Simulation summary

According to MACE-MPA-0 (machine-learned potential), orthorhombic Ag2HgGeO4 (space group Ama2, no. 40) has an average volume per atom of 16 A^3/atom. According to GAM, tetragonal Sc2FeAl4Ge2 (space group I4/mmm, no. 139) has a density of states N(E) averaged over approximately E_F ± 0.2 eV of 0.423 states/eV per atom. According to hybrid DFT (HSE06), rutile NiF2 (space group P42/mnm) (remark: not the ground state) has an average volume per atom of 11 A^3/atom. As measured, it has a volume of 11.12 Å³/atom (diffraction). According to DFT (r2SCAN), TiSi (space group Cmmm) (+1.5% uniaxial strain along [001]) has a density of states N(E) averaged over approximately E_F ± 0.2 eV of 0.511 states/eV per atom, an avg. Fermi velocity v_F of 4.608 10⁵ m/s, a strain-induced change in total energy of 1.994 meV atom⁻¹ and a uniaxial stress (+ tensile, − compressive) of 2.895 GPa.